Calculated properties

PBE0 run on tetragonal GeBi2Te4 (I-4m2) finished: calculated VBM–CBM gap = 0.4 eV; vs experiment: GeBi2Te4 (R-3m): band gap = 0.2 eV